[HSE03] AlGaN2 in R-3m, uniaxial [11-20] strain of +1.6%: calculated lowest direct band-gap energy E_dir = 3.802 eV
[mBEEF] Mg2Pb5Se2Te5 in R3m: calculated lowest direct band-gap energy E_dir = 0.581 eV
[hybrid DFT (HSE06)] Cu2ZnSiS4 in Pmn21, +2.25% uniaxial strain along [001], other dimensions held: calculated lowest direct band-gap energy E_dir = 2.613 eV; vs experimental value: unstrained Cu2ZnSiS4 (wurtz-stannite, Pmn21): smallest direct gap 3.39 eV (single crystal, E perpendicular to c, extrapolated to 0 K, piezoreflectance)
[evGW@r2SCAN] SiP in R-3m: calculated lowest direct band-gap energy E_dir = 2.955 eV; vs experimental value: SiP (Cmc21): band gap 1.71 eV